Band gap: theory against experiment

### LaRh3 (P63/mmc)
| source | value | notes |
|---|---|---|
| lab | 0 eV | CeNi3 type, a metal, no gap |
| DFT-r2SCAN | 0.00 eV | calculated |
| DFT-HSE06 | 0.00 eV | calculated |

### C15 LaAl2
| source | value | notes |
|---|---|---|
| lab | 0 eV | a metal, no gap |
| BEEF-vdW | 0.00 eV | calculated |
| SCAN | 0.00 eV | calculated |
| DFT (LDA) | 0.00 eV | calculated |
| DFT-HSE06 | 0.00 eV | calculated |
| DFT-r2SCAN | 0.00 eV | calculated |
| DFT-PBEsol | 0.00 eV | calculated |
| PW91 | 0.00 eV | calculated |
| DFT-PBE | 0.00 eV | calculated |

### delafossite AgAlO2 (R-3m)
| source | value | notes |
|---|---|---|
| lab | 3.2 eV | 3-layer polytype, powder, diffuse reflectance |
| lab | 3.6 eV | optical gap, powder, diffuse reflectance |
| DFT-PBE | 1.40 eV | calculated |
| GW (G0W0@r2SCAN) | 2.95 eV | calculated |
| mBJ | 2.28 eV | calculated |
| GW (G0W0@HSE06) | 3.34 eV | calculated |
| vdW-DF | 1.33 eV | calculated |
| PBE+U | 1.40 eV | calculated |
| HSE12 | 3.32 eV | calculated |
| GW (G0W0@PBEsol) | 1.80 eV | calculated |

### SrCr2As2 (I4/mmm)
| source | value | notes |
|---|---|---|
| lab | 0 eV | metallic, no gap |
| DFT-PBEsol | 0.00 eV | calculated |
| DFT-PBE | 0.00 eV | calculated |
| SCAN | 0.00 eV | calculated |
| BLYP | 0.00 eV | calculated |
| DFT-r2SCAN | 0.00 eV | calculated |